Computed values

1. WSeTe (space group P-3m1), +2% equibiaxial strain in (0001): r²SCAN+D3(BJ) V/N 23.6 Å3/atom
2. Nb3Mo3CoAg (space group R3): PBE V/N 16.2 Å3/atom
3. FeB4 (space group Pnnm): PET-MAD-S 1.6 (machine-learned potential) V/N 7.1 Å3/atom; vs experiment: volume 7.28 Å³/atom (diffraction)
4. GaB5N5P (space group P3m1): PET-OMat-S (machine-learned potential) V/N 7.7 Å3/atom
5. InGaAs2 (space group P3m1): LDA V/N 24.8 Å3/atom
6. γ-In2Se3 (space group P61): PET-OMat-S (machine-learned potential) V/N 31.2 Å3/atom; vs experiment: volume 28.22 Å³/atom (diffraction)
7. InBNSb (space group P3m1): PBEsol V/N 17.1 Å3/atom
8. CuSiN2 (space group P-6m2): PBE+D3(BJ) V/N 10.8 Å3/atom
9. SnGe2SiO8 (space group Pmmm): SevenNet-l3i5 (machine-learned potential) V/N 10.0 Å3/atom
10. PtLiSb3 (space group I4mm): PBE+D3(BJ) V/N 20.5 Å3/atom
11. TiWNiCu (space group P4mm): PET-OMat-S (machine-learned potential) V/N 13.7 Å3/atom
12. LiOsGe2O6 (space group Fm-3m): MACE-MPA-0 (machine-learned potential) V/N 11.5 Å3/atom
13. YHg (space group Pm-3m): LDA V/N 23.8 Å3/atom; vs experiment: volume 24.92 Å³/atom (diffraction)
14. ZrSiO4 (zirconium silicate) (space group F-43m): r2SCAN V/N 23.3 Å3/atom; vs experiment: ZrSiO4 (I41/amd): volume 10.90 Å³/atom (diffraction)
15. TaMo (space group Cmmm): MACE-MPA-0 (machine-learned potential) V/N 16.8 Å3/atom
16. SiO2 (silica) (space group Cmce): MACE-MPA-0 (machine-learned potential) V/N 17.7 Å3/atom; vs experiment: SiO2 (P3121): volume 12.62 Å³/atom (diffraction)
17. MgLa2TiO6 (space group R-3): MACE-MPA-0 (machine-learned potential) V/N 12.4 Å3/atom; vs experiment: MgLa2TiO6 (P21/c): volume 12.10 Å³/atom (diffraction)
18. In2Ga2N3Sb (space group Pm): PBE V/N 17.3 Å3/atom
19. BaCaSb4 (space group Pm), -3% equibiaxial strain in (100): PET-OMAD-S (machine-learned potential) V/N 29.8 Å3/atom
20. Hf3WTi2N6 (space group C2/m): optB88-vdW V/N 10.7 Å3/atom
21. Ti3VO8 (space group P-4m2), -1.6% uniaxial strain along [001]: PBE V/N 11.4 Å3/atom
22. pyrochlore La2Ti2O7 (space group Fd-3m): PET-OMAD-S (machine-learned potential) V/N 12.8 Å3/atom; vs experiment: La2Ti2O7 (P21): volume 12.65 Å³/atom (diffraction)
23. Zn2BVO6 (space group R3): PBEsol V/N 9.5 Å3/atom
24. ZrTiN2 (space group R-3m), -2.4% equibiaxial strain in (0001): SevenNet-0 (machine-learned potential) V/N 10.7 Å3/atom